First-principles data

formula  symmetry  case  functional  V_atom (PBE) [Å³/atom]  PBE formation energy [eV atom⁻¹]  measured
rhombohedral ZnIn2S4  R3m  compare: structure  GGA-PBE  24.14  -0.579  volume 22.65 Å³/atom (diffraction)
LaCO  C2/m  compare: mixture  GGA-PBE  17.46  -1.899  formation enthalpy -1339 kJ/mol for La2O2C2, or -2.313 eV/atom (CO equilibrium pressure over La2O3 + C)